With LDA, we obtain for L12 Pt3Y [Pm-3m] an average volume per atom of 16.4 Å³/atom. Experiment gives it a volume of 16.84 Å³/atom (diffraction). With PBEsol, we obtain for C15 Ni2Lu an average volume per atom of 14.1 Å³/atom. Measurements on it find a volume of 14.81 Å³/atom (diffraction). Calculations on zincblende SiGe ((001) plane strained biaxially by -2.4%) with PET-OMat-S (machine-learned potential) yield an average volume per atom of 21.3 Å³/atom. With RPBE, we obtain for AuLi3 [Fm-3m] an average volume per atom of 16.1 Å³/atom. In the lab, it shows a volume of 15.64 Å³/atom (diffraction). Calculations on CuAu-ordered Ga2AsP with r²SCAN yield an average volume per atom of 21.4 Å³/atom. With PBEsol, we obtain for MgHgSe2 [P3m1] an average volume per atom of 27.6 Å³/atom. Calculations on AlGaInP3 [P3m1] with PBEsol yield an average volume per atom of 21.9 Å³/atom. Calculations on half-Heusler lithium zinc arsenide with PBEsol+D3 yield an average volume per atom of 16.5 Å³/atom. With PBEsol, we obtain for Li4SeS [R-3m] (2 + 2 superlattice) an average volume per atom of 16.3 Å³/atom. With PBEsol, we obtain for NaAs3 [R-3m] an average volume per atom of 33.1 Å³/atom. Calculations on CaMg2Bi2 [P-3m1] with PBE yield an average volume per atom of 31.0 Å³/atom. In the lab, CaMg2Bi2 (P-3m1) shows a volume of 29.76 Å³/atom (diffraction). With vdW-DF-cx, we obtain for D022 niobium trialuminide an average volume per atom of 15.9 Å³/atom. Calculations on NaCl-type barium telluride ((110) plane strained biaxially by -1%) with PBE+D3(BJ) yield an average volume per atom of 41.9 Å³/atom. Measurements on unstrained BaTe (Fm-3m) find a volume of 42.62 Å³/atom (diffraction). With PET-OMAD-S (machine-learned potential), we obtain for YCo2Ge2 [I4/mmm] an average volume per atom of 15.2 Å³/atom. With MACE-MPA-0 (machine-learned potential), we obtain for rutile SnO2 [P42/mnm] (started as rutile) an average volume per atom of 12.5 Å³/atom. In experiments on it, the volume is 11.92 Å³/atom (diffraction). Calculations on zinc-blende ZnS [F-43m] with r²SCAN yield an average volume per atom of 19.6 Å³/atom. As measured, ZnS (F-43m) has a volume of 20.51 Å³/atom (diffraction). With r²SCAN, we obtain for TaW2MoC4 [Pmm2] an average volume per atom of 10.6 Å³/atom. Calculations on rock-salt ScBi [Fm-3m] with PET-OMAD-S (machine-learned potential) yield an average volume per atom of 26.1 Å³/atom. With PBEsol, we obtain for In2SnNi3 [P-6m2] an average volume per atom of 16.8 Å³/atom. With PBEsol, we obtain for NaCl-type sodium iodide an average volume per atom of 32.8 Å³/atom. In experiments on NaI (Fm-3m), the volume is 33.90 Å³/atom (diffraction). With PET-OMat-S (machine-learned potential), we obtain for CaPd2Si2 [I4/mmm] an average volume per atom of 17.7 Å³/atom. Calculations on rocksalt rubidium fluoride with rSCAN yield an average volume per atom of 22.1 Å³/atom. Measurements on RbF (Fm-3m) find a volume of 22.43 Å³/atom (diffraction). With LDA, we obtain for CaMgGe [F-43m] an average volume per atom of 24.1 Å³/atom. Calculations on TaSiC2 [R3m] with PET-OMat-S (machine-learned potential) yield an average volume per atom of 12.4 Å³/atom. Calculations on SnSiO4 [I41md] with PBE yield an average volume per atom of 10.4 Å³/atom. Calculations on cubic potassium tantalum oxide ((001) plane strained biaxially by +2%) with r²SCAN yield an average volume per atom of 13.2 Å³/atom. In experiments on unstrained KTaO3 (Pm-3m), the volume is 12.69 Å³/atom (298 K, diffraction). Calculations on Sr4Cl7F [P-43m] with vdW-DF-C09 yield an average volume per atom of 26.4 Å³/atom. Calculations on CdHgTe2 [R3m] with PBEsol yield an average volume per atom of 34.6 Å³/atom. With r²SCAN, we obtain for B2 ruthenium aluminide [Pm-3m] an average volume per atom of 13.3 Å³/atom. In the lab, it shows a volume of 13.39 Å³/atom (diffraction). With revTPSS, we obtain for AlSc2N3 [P-3m1] an average volume per atom of 10.5 Å³/atom. With r²SCAN, we obtain for zincblende zinc(II) selenide [F-43m] (uniaxial strain ε = -1.6% along [001]) an average volume per atom of 22.7 Å³/atom. When unstrained ZnSe (F-43m) is measured, the volume is 22.76 Å³/atom (diffraction). With r²SCAN, we obtain for Pt3Cd [Pm-3m] an average volume per atom of 16.1 Å³/atom.